DFT results

* WSTe (space group P-3m1), point defect V_{Te}×, -2.25% biaxial epitaxial strain on (0001) (ordered-phase indexing), 24-atom simulation cell: HSE computed largest eigenvalue gap in the neighborhood of the Fermi level 0.636 eV, computed electronic gap between occupied and empty levels 0.636 eV
* Li2TaNbO6 (space group R3), point defect Nb_{Ta}×, simulation box of 40 atoms: HSE06@PBE computed largest eigenvalue gap in the neighborhood of the Fermi level 5.484 eV, computed electronic gap between occupied and empty levels 5.484 eV
* germanium(IV) oxide (space group C2/m): r²SCAN computed largest eigenvalue gap in the neighborhood of the Fermi level 2.002 eV, computed electronic gap between occupied and empty levels 2.002 eV [expt.: GeO2 (rutile, P42/mnm): band gap 4.6 eV (single crystal, spectroscopic ellipsometry)]
* MgZnO2 (space group P3m1): DFT-LDA computed largest eigenvalue gap in the neighborhood of the Fermi level 1.499 eV, computed electronic gap between occupied and empty levels 1.499 eV [expt.: Mg0.5Zn0.5O (alloy): band gap 4.5 eV (film, metastable solid solution)]
* tetragonal LaOCl (space group P4/nmm): r²SCAN computed largest eigenvalue gap in the neighborhood of the Fermi level 4.595 eV, computed electronic gap between occupied and empty levels 4.595 eV
* Mo2SSe3 (space group P3m1), point defect V_{Se}× (site 2 of 3), simulation box of 24 atoms: PBE+D3(BJ) computed largest eigenvalue gap in the neighborhood of the Fermi level 0.259 eV, computed electronic gap between occupied and empty levels 0.259 eV
* GaAl5N6 (space group R3), point defect V_{Al}× (site 3 of 3), simulation box of 48 atoms: GGA-PBE computed largest eigenvalue gap in the neighborhood of the Fermi level 2.782 eV, computed electronic gap between occupied and empty levels 0.696 eV
* Mg2CdZnS4 (space group R3m): HSE06@PBE computed largest eigenvalue gap in the neighborhood of the Fermi level 2.922 eV, computed electronic gap between occupied and empty levels 2.922 eV
* AgGaSeS (space group P-4), point defect Zn_{Ga} (next to 4 S), 1 of 8 replaced: GGA-PBEsol computed largest eigenvalue gap in the neighborhood of the Fermi level 0.659 eV, computed electronic gap between occupied and empty levels 0.000 eV [expt.: AgGaSeS (alloy, I-42d): band gap 2.33 eV (nanostructure, UV-vis absorption edge extrapolation)]
* Ag4Br3Cl (space group Pm-3m), point defect Pb_{Ag} (next to 4 Br and 2 Cl), 1 of 16 replaced: GFN1-xTB (tight binding) computed largest eigenvalue gap in the neighborhood of the Fermi level 1.897 eV, computed electronic gap between occupied and empty levels 0.000 eV
* LiYS2 (space group R-3m), neutral S vacancy, 28-atom cell: HSE computed largest eigenvalue gap in the neighborhood of the Fermi level 2.341 eV, computed electronic gap between occupied and empty levels 0.534 eV
* sillimanite (Al2SiO5) (space group Pnma): HSE computed largest eigenvalue gap in the neighborhood of the Fermi level 7.088 eV, computed electronic gap between occupied and empty levels 7.088 eV [expt.: band gap 9.1 eV (single crystal, XPS valence edge plus core-level electron energy loss onset)]
* lithium nitride hydride (space group I41/a), point defect Si_{N}, 1 of 10 replaced: HSE06@PBE computed largest eigenvalue gap in the neighborhood of the Fermi level 1.030 eV, computed electronic gap between occupied and empty levels 1.021 eV, cell spin magnetic moment 1 μ_B, largest on-site spin moment 0.184 μ_B
* gallium monotelluride, atomically thin sheet, at an in-plane biaxial strain of +2.4%: HSE computed largest eigenvalue gap in the neighborhood of the Fermi level 1.752 eV, computed electronic gap between occupied and empty levels 1.752 eV
* Mg2SnSiN4 (space group I-4), point defect Si_{Sn}×, simulation box of 32 atoms: r²SCAN computed largest eigenvalue gap in the neighborhood of the Fermi level 2.624 eV, computed electronic gap between occupied and empty levels 2.624 eV
* HfTi3O8 (space group Cm): HSE06+D3(BJ) computed largest eigenvalue gap in the neighborhood of the Fermi level 3.501 eV, computed electronic gap between occupied and empty levels 3.501 eV